Calculated properties

| crystal | space group | case | theory | atomic volume [A^3/atom] | expt. |
|---|---|---|---|---|---|
| CsCrP2Se7 | C2 | -0.5% uniaxial strain along [100] | MACE-MPA-0 (machine-learned potential) | 31 | - |
| Co$_2$PtNi$_2$ intermetallic | R3m | - | GGA-PBEsol | 12 | - |
| Ag | - | - | PW91 | 18 | volume = 16.87 Å³/atom (diffraction) |
| copper beryllium arsenide CuBeAs | P6$_3$/mmc | - | GGA-PBE | 14 | - |
| CaGa2C2 | P2/m | - | GGA-PBEsol | 15 | - |
| magnesium vanadium nitride Mg$_4$VN$_4$ | P$\bar{4}$3m | -2.4% biaxial strain in the (110) plane | PET-OMat-S (machine-learned potential) | 12 | - |
| ordered Mg$_{0.25}$Zn$_{0.75}$O | Cm | +2% uniaxial strain along [001] | SevenNet-0 (machine-learned potential) | 12 | - |
| indium phosphide InP | - | - | r2SCAN meta-GGA | 26 | volume = 25.27 Å³/atom (diffraction) |
| NbW2Mo3 | Cmm2 | -3% biaxial strain in the (010) plane | GGA-PBE | 16 | - |
| Co3PtNi4Si4 | Pm | - | SevenNet-0 (machine-learned potential) | 11 | - |
| Bi2TaSbO8 | Cm | +1.5% biaxial strain in the (010) plane | SevenNet-0 (machine-learned potential) | 15 | - |
| RhAl$_5$ intermetallic | Amm2 | +3% uniaxial strain along [010] | MACE-MPA-0 (machine-learned potential) | 15 | - |
| V$_5$BO$_9$ | Cmc2$_1$ | - | PBE+U | 14 | - |
| HfGeTi$_2$O$_8$ | P2 | +1.2% biaxial strain in the (001) plane | r2SCAN meta-GGA | 12 | - |
| Pd$_5$Al$_3$ intermetallic | Pbam | -1.5% biaxial strain in the (010) plane | PET-OMat-S (machine-learned potential) | 14 | - |
| CoNiCu intermetallic | I4mm | - | EAM (force field) | 11 | - |